Calculated properties

Crystal	Space group	System	Method	Remark	Electron affinity [eV]	expt.
orthorhombic strontium chloride (SrCl2)	Pnnm, #58	(100) surface, 9.9-Å-thick slab	HSE06@PBE	-	2.11	-
PbI2	P42/mnm	(001) surface, 7.1 Å film	PBE	-	4.05	-
PtVSi	-	film, in (110) orientation,, thickness t ≈ 8 Å (ordered-cell indices), Pb substitution at the outermost Si sites	vdW-DF-C09	-	4.27	-
baddeleyite (zirconia)	-	(001) surface, 7.8-Å-thick slab	PBE	-	3.21	ZrO2 (phase not stated): electron affinity = 2.4 eV
MgZnBr4	-	sheet	HSE03	-	3.12	-
trigonal Ge5SiC2	P3m1, #156	(11-20) surface, 3.6-Å-thick slab	PBEsol	-	4.24	-
monoclinic AlSc5N6	C2/m, #12	(100) surface, 9.4-Å-thick slab	PBE	-	2.61	-
chalcopyrite magnesium silicon nitride	-	(110) surface, 9.8-Å-thick slab	PBEsol	-	2.73	-
CaF2	Pnma	(010) surface, 3.6 Å film	r2SCAN	-	1.17	-
orthorhombic SnSiO4	Cmmm, #65	(010) surface, 13.0-Å-thick slab	PBEsol	-	5.98	-
trigonal GaInSe2	P3m1, #156	2D form, layer count 3	PBE+D3(BJ)	doubtful	4.36	-
cubic gallium nitride	-	(110) surface, 7.9-Å-thick slab	LDA	-	4.59	GaN (P63mc): electron affinity = 4 eV
orthorhombic cesium triiodide (CsI3)	Pnma, #62	(001) surface, 15.1-Å-thick slab	PBE	-	4.10	-
rhombohedral GeSiC2	R3m, #160	(11-20) surface, d_slab = 9.5 Å, hydrogen termination	HSE06@PBE	-	2.30	-
1T-hafnium diselenide	P-3m1, #164	2D form, layer count 3	r²SCAN+rVV10	-	5.03	-
Al2S3	R-3c	(0001) surface, 5.4 Å film	LDA	-	4.20	-
Sc2Sb2Se4TeS	-	2D form	LDA	doubtful	3.98	-
monoclinic Ga2In2SSe3	Cm, #8	2D form, layer count 2	PBE+D3	doubtful	4.86	-
antifluorite lithium selenide	-	(111) surface, 13.7-Å-thick slab	PBE+D3	-	1.32	-
rhombohedral potassium bismuth sulfide (KBiS2)	R-3m, #166	(11-20) surface, 10.4-Å-thick slab	PBEsol	-	3.21	-
rhombohedral Hg2AsI	R3m, #160	(11-20) surface, 9.0-Å-thick slab	PBE+D3(BJ)	-	3.82	-
TiSn2S4Se2	C2/m	sheet, 1 layer	PBE+D3(BJ)	-	5.74	-
α-cadmium sulfate	-	(100) surface, 13.2-Å-thick slab	PBE+D3	-	4.81	-
trigonal AlGaAs2	P3m1, #156	(11-20) surface, 6.1-Å-thick slab	PBEsol	-	4.42	-
scheelite SrWO4	I41/a	(001) surface, 11.8 Å film	WC	-	2.59	-
rock-salt PbTe	Fm-3m	(001) surface, 19.3 Å film	optB88-vdW	-	3.89	PbTe (Fm-3m): electron affinity = 4.6 eV
orthorhombic ZnMgO2	Pmc2_1, #26	(010) surface, 22.4-Å-thick slab	r²SCAN+rVV10	-	3.08	-
gamma-indium monoselenide	-	2D form, layer count 3	PBE0@PBE	-	4.24	InSe (layered, R3m): electron affinity = 4.45 eV (few layers)
scandium nitride (ScN)	-	film, in (001) orientation,, approx. thickness 9 Å, Al instead of the outermost Sc	PBE	-	4.82	-
trigonal InAl5Sb6	P31m, #157	(10-10) surface, 13.1-Å-thick slab	PBE+D4	-	3.95	-
wurtzite aluminum arsenide	-	(10-10) surface, 3.5-Å-thick slab	rSCAN	-	3.07	AlAs (F-43m): electron affinity = 3.5 eV (300 K)
B3 zinc oxide	-	(110) surface, 6.4-Å-thick slab	HSE06@PBE	-	4.43	ZnO (P63mc): electron affinity = 4.5 eV